| Crystal | Space group | System | Method | Volume [Å³ per atom] | observed |
|---|---|---|---|---|---|
| In₂Ga₂AsP₃ | Pm | - | HSE06 | 23.6 | - |
| Zr₂N₂Te | P6₃/mmc | - | r2SCAN+rVV10 | 16.6 | - |
| BiRhI₆ | C2 | - | PET-MAD-S 1.6+D3(BJ) (machine-learned potential) | 37.7 | - |
| Ti₃Cu₂ | I4/mmm | - | PET-OMat-S (machine-learned potential) | 14.9 | - |
| ScInW₂O₈ | P3̄m1 | - | HSE06 | 18.7 | - |
| V₄ZnGeC₂ | P6̄m2 | - | LDA | 11.3 | - |
| zinc-blende SiGe | - | +1.5% uniaxial strain parallel to [110] | GFN1-xTB (tight binding) | 23.3 | - |
| Rb₂NaP | P6₃/mmc | biaxially strained by +0.75% in the (0001) plane | LDA | 31.1 | - |
| silver cadmium iodide | P4̄2m | - | GGA-PBEsol | 36.1 | - |
| BaAu₂Si | Pmmn | - | HSE06 | 25.7 | - |
| cubic barium tin oxide | - | - | HISS | 13.8 | volume = 13.87 Å³/atom (diffraction) |
| Mg₂SSe | R3̄m | biaxially strained by -3% in the (0001) plane | MACE-MPA-0 (machine-learned potential) | 18.4 | - |